DFT results

According to r2SCAN, the (0001) surface of K2Cd3GeP4 [P-3m1] has a surface energy of 0.45 J/m2. At the RPBE level, the (10-14) surface of Sc2AsS [R-3m] (remark: on (10−14), next to Sc) shows a dissociative adsorption barrier of gas-phase H2 (RPBE) of 1.62 eV, a RPBE transition-state energy for H2 dissociation of 1.62 eV and a dissociative chemisorption energy of H2 with fragments on neighbouring sites at the RPBE level of 1.29 eV. At the HSE06 level, ZnMoO4 [P-1] shows a calculated smallest direct gap of 5.37 eV, a density ρ of 4.26 g cm⁻³ and an energy relative to competing phases of -23 meV atom⁻¹. When it is measured, the optical gap is 3.96 eV (roughly, as the cut-off of a 2 mm thickness, at an unstated temperature, by optical transmission, on a single crystal) and the density is 4.34 g/cm³. At the r²SCAN+rVV10 level, rhombohedral PdAl(31-42) shows a vacuum work function of 4.76 eV. According to r²SCAN+rVV10, Ta6Mo(20-3) [C2/m] has a vacuum work function of 4.93 eV. According to r2SCAN, Fe5Co6Ga [Immm] has an average energy of a set of vacancies of 1.74 eV. According to r²SCAN+rVV10, LiGaSnSe4(100) [I-4] has a VBM depth below vacuum of 6.01 eV. At the r²SCAN+U level, TiV3O9 [P21/c] (remark: the magnetic order is undecided) shows a total magnetic moment per atom of 0.08 Bohr magnetons per atom.